[r²SCAN] Ti6FeCo [I4/mmm] (remark: metallic, and in good metals electrons carry most of the heat): B/G ratio = 1.94, longitudinal wave velocity = 6.15 km s⁻¹, shear wave velocity = 3.40 km s⁻¹, average sound velocity = 3.79 km s⁻¹, Debye temperature (ΘD) = 455 K, κ_min = 1.2 W/(m·K)
[r2SCAN+rVV10] PbS2O3 [Pbca]: B/G ratio = 2.12, longitudinal wave velocity = 3.59 km s⁻¹, shear wave velocity = 1.93 km s⁻¹, average sound velocity = 2.16 km s⁻¹, Debye temperature (ΘD) = 253 K, κ_min = 0.64 W/(m·K)
[r2SCAN+rVV10] Sb₂S₃ [R-3m]: B/G ratio = 1.64, longitudinal wave velocity = 3.80 km s⁻¹, shear wave velocity = 2.20 km s⁻¹, average sound velocity = 2.44 km s⁻¹, Debye temperature (ΘD) = 251 K, κ_min = 0.54 W/(m·K) [measured: Sb2S3 (phase not stated): Debye temperature = 310 K (80 K)]
[r²SCAN] coldwellite (Pd₃Ag₂S) (remark: metallic, and in good metals electrons carry most of the heat): B/G ratio = 5.30, longitudinal wave velocity = 3.99 km s⁻¹, shear wave velocity = 1.55 km s⁻¹, average sound velocity = 1.76 km s⁻¹, Debye temperature (ΘD) = 207 K, κ_min = 0.62 W/(m·K) [measured: Debye temperature = 230 K (single crystal, calorimetric, T^3 term of low-temperature heat capacity in 1 T)]